| compound | symmetry | case | functional | remark | result | measured |
|---|---|---|---|---|---|---|
| L10 AuCu | P4/mmm | - | r2SCAN | doubtful | lattice constant a 2.851 Å | a = 2.8, c = 3.67 Å (diffraction) |
| TaCo3 | I4/mmm | - | HSE06 | doubtful: it includes the strain energy of another functional's geometry | energy of formation 0.00 eV/atom | - |
| Mo2S2SeTe | - | P incorporated on the Se sublattice in a sheet, 1/6 substitution | r2SCAN+rVV10 | doubtful | electron affinity 4.93 eV | - |
| Hf4InGaN2 | P-6m2 | (11-20) surface plane, t_film = 4.8 Å | optB88-vdW | - | work function 3.77 eV | - |
| Y2BiSbO8 | Cmmm | (010) surface, 3.6 Å film | HSE06 | - | calculated band gap 2.00 eV | - |
| Sc4As3Te | P63/mmc | P substituting for As (site 1 of 2), 1 in 18 | HSE06 | - | density of states within about 0.4 eV of the Fermi level 0.239 states/eV per atom | - |
| Mg2Y | I41/amd | Lu incorporated on the Y sublattice, 1/8 substitution | MACE-MPA-0 (machine-learned potential) | - | substitution energy 0.12 eV | - |
| Mg3Hf2TaN6 | C2/m | neutral Mg vacancy (site 1 of 2), 36-atom cell, from the pure elements | SOGGA | doubtful: it includes the strain energy of another functional's geometry | defect formation energy 2.11 eV | - |
| C40 TaGe2 | P6422 | - | HSE06 | - | volume 16.0 Å³/atom | volume 15.79 Å³/atom (diffraction) |
| Sb2CrS6 | P-1 | Se incorporated on the S sublattice (next to 1 Cr and 2 Sb), 1/24 substitution | LDA | - | density of states within about 0.4 eV of the Fermi level 0.388 states/eV per atom; net spin moment of the cell 8.661 μB; largest spin moment on one atom 2.492 μB | - |
| γ-Li3PS4 | - | neutral Ar interstitial, 32 atoms/cell | r2SCAN | - | largest shift of a host atom 1.553 Å | - |
| LaNb2Al4 | I4/mmm | neutral vacant La site, 28-atom cell, μ_i = μ_i(pure element) | r2SCAN+SOC | - | defect formation energy 2.99 eV | - |
| MnFe5Ni | R3m | Co incorporated on the Fe sublattice (site 4 of 5), 5% Co substitution | r2SCAN | - | density of states within about 0.4 eV of the Fermi level 0.820 states/eV per atom; spin polarisation near the Fermi level -61.27 %; net spin moment of the cell 71.8 μB; largest spin moment on one atom 3.386 μB | - |
| Ga5AlN3As3 | P3m1 | Sn substituting for Ga (site 5 of 5), 1 in 15 | r2SCAN | - | density of states within about 0.4 eV of the Fermi level 0.095 states/eV per atom | - |
| Nb3AlC2N2 | P3m1 | neutral vacant N site (next to 3 Al and 1 Nb), 32 atoms/cell | OFR2 | - | density of states within about 0.4 eV of the Fermi level 0.492 states/eV per atom | - |
| MnSe | Amm2 | Sb substituting for Se (5-fold site), 1 in 12 | r2SCAN | - | net spin moment of the cell 1 μB; largest spin moment on one atom 4.366 μB | - |
| Cu2Ga2STe3 | C2 | - | HSE06 | - | calculated widest gap near the Fermi level 1.437 eV; calculated gap between filled and empty levels 1.437 eV | - |
| NbW3S6Se2 | P3m1 | neutral vacant Nb site, 48 atoms/cell | r2SCAN-L | - | density of states within about 0.4 eV of the Fermi level 0.157 states/eV per atom | - |
| Ir8Pt | I4/mmm | (100) surface plane, t_film = 8.1 Å | HSE06 | - | work function 4.71 eV | - |
| TiMo2VS8 | P3m1 | - | r2SCAN+D3(BJ) | - | lattice constant a 3.206 Å; lattice constant c 24.37 Å | - |
| Au3Sn2Sb | C2/c | (100) surface, 10.2 Å film | PBEsol | - | work function 4.39 eV | - |
| In8Te2Se3S3 | - | sheet | vdW-DF2 | doubtful | electron affinity 4.71 eV | - |
| Ta4NbV3C8 | Pmm2 | neutral vacant Ta site (site 2 of 3), 32 atoms/cell | HSE06 | - | density of states within about 0.4 eV of the Fermi level 0.249 states/eV per atom | - |
| In3GaAl4Sb8 | Pm | neutral vacant In site (site 3 of 3), 32-atom cell, μ_i = μ_i(pure element) | r2SCAN+D4 | - | defect formation energy 2.64 eV | - |
| Hf4GaC3 | P63/mmc | Si incorporated on the C sublattice (site 2 of 2), 1/18 substitution | SOGGA | doubtful: it includes the strain energy of another functional's geometry | substitution energy 2.89 eV | - |
| MgZr3Rh4 | R-3m | (11-20) surface plane, t_film = 6.8 Å | r2SCAN | - | work function 4.10 eV | - |
| ScNiAlN | P4/nmm | - | PBEsol | - | energy of formation -1.02 eV/atom | - |
| ZrTiN | C2/m | (010) surface plane, t_film = 7.9 Å | HSEsol | - | calculated band gap 0.00 eV | - |
| Pt5AuZn2 | Pbam | neutral Zn-on-Pt antisite (site 3 of 3), 32-atom cell | HSE06 | - | density of states within about 0.4 eV of the Fermi level 0.523 states/eV per atom | - |
| La2SnGe2 | P4/mbm | Pb incorporated on the Sn sublattice, 1/6 substitution | r2SCAN | - | lattice constant a 7.716 Å; lattice constant c 4.484 Å; mean distance from the doped site to its 4 nearest neighbours 3.120 Å; change in volume per atom 0.477 % | - |
| Fe6Co3Ni3Pt2 | Amm2 | - | EAM (force field) | - | transverse speed of sound in a polycrystal 2.437 km/s; elastic Debye temperature 361.2 K | - |
| Co2AgCu | I4/mmm | (100) surface plane, t_film = 5.3 Å | vdW-DF | - | work function 4.21 eV | - |